| Crystal | Symmetry | measured | Functional | Calculated VBM–CBM gap [eV] |
|---|---|---|---|---|
| scheelite-type RbTcO4 | I41/a | - | r²SCAN | 3.88 |
| K2MnCr2Se6 | C2/m, #12 | - | HSE | 0.52 |
| La2CdO4 | Fd-3m, #227 | - | HSE | 3.43 |
| BaGa2SiS6 | P1, #1 | BaGa2SiS6 (alloy, R3): band gap = 3.75 eV | r²SCAN | 3.24 |
| Cu2InBS4 | I-42m, #121 | - | HSE | 1.40 |
| Bi5Nb3O15 | Pnc2, #30 | - | HSE | 2.56 |
| Rb2S3 | Cmc21, #36 | - | r2SCAN+rVV10 | 1.58 |
| Zn2OS | I-42d, #122 | ZnO0.5S0.5 (alloy): band gap = 2.6 eV (film) | HSE | 2.56 |